Simulation summary

With DFT (PBEsol), we obtain for Zn4SeTe3 [Pmm2, orthorhombic] (remark: without LO-TO splitting) a highest optical phonon frequency at Γ of 207 cm-1.
As measured, unstrained BaTiO3 (Amm2) has a volume of 12.87 Å³/atom (diffraction). Calculations on BaTiO3 [Amm2] (+2% uniaxial strain along [010]) with AM05 yield a cell volume per atom of 13.2 A^3/atom.
Calculations on Co2Ni2Si7Ge [Fmm2] with DFT (PBE) yield a formation energy from the elements of -0.39 eV per atom.
With DFT (PBE), we obtain for Cu3Au-type PtCu3 (remark: without LO-TO splitting) a highest optical phonon frequency at Γ of 221 cm-1.
With DFT (PBE), we obtain for Sr2TiIrS6 [I4/m, tetragonal] (at p = 1.5 GPa) a theoretical band gap of 0.00 eV.
Calculations on Sr7CaZr8O24 [Pm-3m, cubic] (constrained to the Sr7CaTi8O24 lattice) with DFT (PBE) yield an average nearest-neighbor distance of 2.128 Å and a ⟨d_NN⟩ (Zr site, 6-fold coordination) of 1.967 Å.
Calculations on α-TiNBr [Pmmn] (+1.5% biaxial strain in the (001) plane) with HSEsol yield a theoretical lowest direct band-gap energy E_dir of 1.393 eV.
Calculations on Co4GaGe3 [Pmc21] with PET-OMat-S (machine-learned potential) yield a formation energy from the elements of -0.21 eV per atom.
Calculations on Zn2SSe [R3m] (at 2 GPa) with SevenNet-l3i5+D3(BJ) (machine-learned potential) yield a cell volume per atom of 20.6 A^3/atom.
Calculations on zinc-blende SnGe with DFT (LDA) (remark: without LO-TO splitting) yield a highest optical phonon frequency at Γ of 234 cm-1.
With DFT (LDA), we obtain for WMoSe3Te [P3m1, trigonal] (uniaxially strained by -1.5% along [1-100]) an energy difference ΔE with respect to the unstrained lattice of 2.829 meV/atom and an axial stress under uniaxial loading (tensile positive) of -2.827 GPa.
Calculations on sigma-Ni2P2O7 (+1% (001) biaxial strain) with HSEsol (remark: not the ground state) yield a magnetization M of 0.36 μB/atom.
Calculations on NbNi3P2 [Pm, monoclinic] with DFT (PBE) yield a formation energy from the elements of -0.66 eV per atom.
Calculations on Pb3HfZrTiO9 [P3m1, trigonal] (+1% (0001) biaxial strain) with DFT (r2SCAN) yield a direction-averaged hole mass m_h (harmonic mean) of 0.730 m0, an energy difference ΔE with respect to the unstrained lattice of 2.347 meV/atom and an average in-plane stress (σ_xx + σ_yy)/2 (tensile > 0) of 2.976 GPa.
With SCAN, we obtain for TiCu [P-6m2] (at 4.5 GPa) a theoretical band gap of 0.00 eV.
Experiment gives SiP2O7 (AIII, monoclinic, P21/c) a density of 3.046 g/cm³ (single crystal, X-ray density, X-ray diffraction). With DFT (PBEsol), we obtain for SiP2O7 [P63/m, hexagonal] (initial space group P63/m) a unit cell dimension a of 4.739 Å, a lattice constant c of 12.05 Å, a density of 2.862 g/cc, an average nearest-neighbor distance of 1.550 Å and a minimum nearest-neighbour distance for Si of 1.769 Å.